{"compound": "orthorhombic Ba2TiSnO6", "space_group": "Amm2", "method": "PBE0", "calculated smallest direct gap [eV]": 4.895}
{"compound": "L12 Pt3Sn", "space_group": "Pm-3m", "system": "-2.25% biaxial strain in the (110) plane", "method": "PBEsol", "volume [Å³/atom]": 15.8, "experiment": "unstrained Pt3Sn (Pm-3m): volume 16.00 Å³/atom (diffraction)"}
{"compound": "MnZn4S5", "space_group": "P3m1", "system": "P3m1 order with 20% unlike pairs", "method": "SevenNet-0 (machine-learned potential)", "energy of formation [eV/atom]": -0.76}
{"compound": "anatase TiO2", "space_group": "I4_1/amd", "system": "uniaxial [001] strain of -1.5%", "method": "rev-vdW-DF2", "energy relative to the unstrained cell [meV/atom]": 0.962, "uniaxial stress, positive in tension [GPa]": -1.835}
{"compound": "NaNO2", "space_group": "Imm2", "system": "+1.5% shear strain between [001] and [100]", "method": "PET-MAD-S 1.6 (machine-learned potential)", "remark": "without LO-TO splitting", "top optical phonon [cm-1]": 1329, "experiment": "unstrained NaNO2 (ferroelectric, Imm2): highest zone-centre phonon 1320 cm⁻¹ (298 K, nu1 internal mode, A1; only TO frequencies listed)"}
{"compound": "rhombohedral ScInGa2O6", "space_group": "R3", "system": "biaxially strained by -1.5% in the (0001) plane", "method": "PBEsol", "energy relative to the unstrained cell [meV/atom]": 6.324, "mean in-plane stress, positive in tension [GPa]": -6.047}
{"compound": "trigonal ZrWNbC3", "space_group": "P3m1", "method": "PET-OMAD-S (machine-learned potential)", "remark": "without LO-TO splitting", "top optical phonon [cm-1]": 678}
{"compound": "orthorhombic In3GaP4", "space_group": "Amm2", "system": "biaxially strained by +0.75% in the (001) plane", "method": "PBEsol", "longest distance from Ga to its first shell of neighbours [Å]": 2.442, "strain normal to the (001) plane [%]": -0.805}
{"compound": "B1 PbS", "system": "input structure in space group R3m", "method": "r2SCAN+rVV10", "calculated band gap [eV]": 0.59, "experiment": "band gap 0.4 eV (298 K)"}
{"compound": "SiGe", "space_group": "P3m1", "method": "PBE", "energy of formation [eV/atom]": 0.03}
{"compound": "Rb2KInF6", "space_group": "Fm-3m", "system": "+2.4% biaxial strain in the (001) plane", "method": "r2SCAN", "volume [Å³/atom]": 19.8, "experiment": "unstrained Rb2KInF6 (Fm-3m): volume 18.78 Å³/atom (298 K, diffraction)"}
{"compound": "orthorhombic TiTaNb2", "space_group": "Pmmm", "system": "fixed TiTaW2 cell", "method": "PBEsol", "mean distance to the nearest neighbour [Å]": 2.740, "mean distance from the Nb site to its 8 nearest neighbours [Å]": 2.751}